Simulation summary

| compound | symmetry | case | functional | remark | result | expt. |
|---|---|---|---|---|---|---|
| LaYMgAl | P4mm, #99 | - | PBEsol | - | V/N 26 Å3/atom | - |
| Co4Mn2GaSi | P4/nmm | 2 + 2 superlattice | PET-OMat-S (machine-learned potential) | - | formation energy per atom -0.4 eV atom⁻¹ | - |
| HfNbSi<sub>2</sub>C<sub>4</sub> | Pm, #6 | 1/1 SL | PBEsol | - | formation energy per atom 0.0 eV atom⁻¹ | - |
| BaSrAg<sub>4</sub>Pd<sub>2</sub> | C2/m, #12 | 2/2 SL | vdW-DF2 | - | calculated band gap 0.0 eV | - |
| RuSn<sub>2</sub> | I4/mcm, #140 | - | r²SCAN | - | V/N 20 Å3/atom | volume = 19.37 Å³/atom (diffraction) |
| Zr<sub>6</sub>CdIn | F4<sub>1</sub>32, #210 | 2/2 SL | PBEsol | doubtful: the average over energy may be far from the value at the Fermi level itself, and can even change the other way | average DOS within approximately ±0.4 eV of the Fermi level 0.956 states/eV per atom | - |
| Ga<sub>2</sub>VPO<sub>8</sub> | P-4, #81 | 1/1 SL | HSE06 | - | calculated density 2.773 g/cm3; mean nearest-neighbor separation 1.644 angstrom; unit-cell edge length a 5.187 angstrom; lattice constant c 7.776 angstrom; average bond length from V to its 4 closest atoms 1.691 angstrom; average bond length from P to its 4 closest atoms 1.528 angstrom | - |
| YNi<sub>2</sub>In | Pmma, #51 | - | HSE06 | - | average DOS within approximately ±0.4 eV of the Fermi level 0.460 states/eV per atom | - |
| ZrTiTe<sub>4</sub> | C2/m, #12 | - | rev-vdW-DF2 | - | average DOS within approximately ±0.4 eV of the Fermi level 0.469 states/eV per atom | - |
| In2SeS | - | sheet, two layers, parallel, S over Se | r2SCAN+D3(BJ) | - | calculated smallest direct gap 1.813 eV | - |
| AuIn2 | I4/mcm | - | vdW-DF-cx | - | calculated band gap 0.0 eV | AuIn2 (Fm-3m): band gap = 0 eV (a metal, no gap) |
| 4H-silicon carbide | P6<sub>3</sub>mc, #186 | - | HSE06 | - | V/N 10 Å3/atom | SiC (R3m): volume = 10.35 Å³/atom (diffraction) |